Computed values

When PdPt3Ge2Si2 (space group Pm) is calculated with DFT-PBEsol, the average distance d_avg from Pt to the 10 nearest atoms is 2.700 Å and the average distance d_avg from Pd to the 10 nearest atoms is 2.699 Å.
When the point defect P(S) in a sheet of Ge4SSe3 (1 in 4) is calculated with DFT-PBEsol, the electron work function is 4.55 eV.
We ran PET-MAD-S 1.6 (machine-learned potential) on the point defect Zn(In) in YSc2InN4 (space group I-4m2) (1 in 4) and found that its ΔE_sub is 0.74 eV.
We ran WC on Ru2PtNi(110) (space group P4mm) (9.5 Å film) and found that its electron work function is 5.16 eV.
We ran DFT (LDA) on the neutral point defect V(N) (site 1 of 8) in SnGe2Si3N8 (space group Pm) (28-atom cell, from the pure elements) (remark: doubtful: it includes the strain energy of another functional's geometry) and found that its defect formation energy is 4.39 eV.
When the neutral point defect V(Cd) (site 3 of 6) in Cd6S5Te (space group P3m1) (36-atom cell, from the pure elements) is calculated with DFT-PBE (remark: doubtful: it includes the strain energy of another functional's geometry), the defect formation energy is 3.46 eV.
When α-CuInSe2(110) (6.2 Å film) is calculated with DFT-PBEsol, the IP is 5.23 eV. In experiments on CuInSe2 (I-42d), the ionisation energy is 5.65 eV (single crystal, (011) face, photoelectron spectroscopy).
We ran revPBE on the point defect Sb(S) in a sheet of WS2 (under -2% of biaxial strain in its plane, 1 in 24) and found that its calculated largest energy gap near the Fermi level is 1.592 eV and its calculated E_gap (HOMO-LUMO) is 0.000 eV.
When the point defect Zr(Sc) in Sc2InAl2N5 (space group R-3m) (25% Zr) is calculated with DFT (LDA) (remark: doubtful), the net μ_spin per cell is 0.200 μB and the highest spin magnetic moment among all atomic sites is 0.153 μB.
When B substituting for Be in BeO (space group P42/mnm) (1 in 16) is calculated with DFT-r2SCAN, the unit-cell parameter a is 4.648 Å, the c-axis lattice parameter is 2.689 Å, the mean distance between the dopant and its 4 nearest neighbours is 1.513 Å and the relative variation of the volume per atom is 1.654 %.
We ran RPBE on IrRh5(100) (space group C2/m) (19.9 Å film) (remark: doubtful: it includes the strain energy of another functional's geometry) and found that its γ_surf is 1.83 J/m^2.
We ran DFT-HSE06 on K2MnS2 (space group Ibam) and found that its calculated largest energy gap near the Fermi level is 3.029 eV, its calculated E_gap (HOMO-LUMO) is 3.029 eV and its highest spin magnetic moment among all atomic sites is 4.395 μB. Measurements on it find an ordered moment of 2.279 μB (orthorhombic K2MnS2 type, single crystal, for Mn, 4 K, single-crystal neutron diffraction).